First-principles data

With DFT (r2SCAN), we obtain for NaCl-type LaN a net moment of 0.00 μB/atom.

With DFT (r2SCAN), we obtain for Ac3AlTe6 (No. 36) a bulk modulus of 36 GPa.

With DFT (r2SCAN), we obtain for the (20-21) surface of Ti2W (P-3m1) a surface energy of 2.35 J/m2.

With DFT (r2SCAN), we obtain for BaIrO2 (No. 63) an energy of formation of -1.77 eV/atom.

In the lab, BaNbO3 (Pm-3m) shows a volume of 13.18 Å³/atom (diffraction). With DFT (r2SCAN), we obtain for cubic perovskite BaNbO3 (No. 221) a volume of 13.8 Å³/atom.

With DFT (PBEsol), we obtain for the (10-2) surface of CoNiSi2 (P21) (no spin) a surface energy of 1.67 J/m2.

Calculations on Li5AlTe4 (Pmmn) with optB86b-vdW yield a volume of 26.7 Å³/atom.

With DFT (r2SCAN), we obtain for BeAs2O6 (P42/mnm) a volume of 8.5 Å³/atom.